ordered W0.5Mo0.5O3 (#38) / GW (G0W0 from PBE) / calculated E_g: 2.6 eV
HfO8Sn3 (#115) / GGA-PBE / E_f: -1.9 eV per atom
double perovskite CoIrO6Sr2 (#87) / LDA (remark: doubtful: it includes the strain energy of another functional's geometry) / E_f: -2.0 eV per atom
LuSi2NbO8 (I-4m2) / GGA-PBEsol / lowest optical phonon frequency at Γ (imaginary shown as negative): 120.8 1/cm / average electronic part of the relative permittivity: 4.462 / static refractive index n(0) averaged over directions: 2.112 / extraordinary minus ordinary refractive index: 0.087
ordered In0.75Al0.25P (#215), +2.4% (001) biaxial strain / r²SCAN+D3(BJ)-ATM / cell volume per atom: 25 Å3/atom
rocksalt TeZn (#225) / AM05 (remark: without LO-TO splitting) / highest phonon wavenumber at q = 0 (without LO–TO splitting): 88 1/cm; vs experiment: TeZn (zinc blende, F-43m): highest zone-centre phonon = 177 cm⁻¹ (single crystal, 300 K, off-resonance Raman)
CN2Nb2Ta (#44) / SCAN / density of electronic states g(E) within roughly 0.2 eV on either side of the Fermi level: 0.263 states/eV per atom
MgSnCTe (R3m) / PET-MAD-S 1.6 (machine-learned potential) / lowest optical phonon frequency at Γ (imaginary shown as negative): 95.28 1/cm